ScTe (P63/mmc): theory against experiment

Lattice constant a
- calculated, r2SCAN: 4.131 Å
- calculated, PBEsol: 4.066 Å
- lab: 4.097 Å (293 K, diffraction)

Volume
- calculated, r²SCAN+SOC: 25.4 Å³/atom
- calculated, PBEsol: 24.35 Å³/atom
- calculated, SCAN+rVV10: 25.17 Å³/atom
- calculated, PBE: 25.49 Å³/atom
- calculated, LDA: 23.5 Å³/atom
- calculated, r2SCAN: 25.4 Å³/atom
- calculated, HSE06: 24.98 Å³/atom
- calculated, optB88-vdW: 25.53 Å³/atom
- calculated, SCAN: 25.35 Å³/atom
- calculated, optB86b-vdW: 24.97 Å³/atom
- calculated, PET-OMAD-S (machine-learned potential): 24.33 Å³/atom
- calculated, LAK: 26.44 Å³/atom
- calculated, r²SCAN+rVV10: 25.07 Å³/atom
- calculated, MS2: 25.01 Å³/atom
- lab: 24.71 Å³/atom (293 K, diffraction)

Lattice constant c
- calculated, PBEsol: 13.64 Å
- calculated, r2SCAN: 13.75 Å
- lab: 13.602 Å (293 K, diffraction)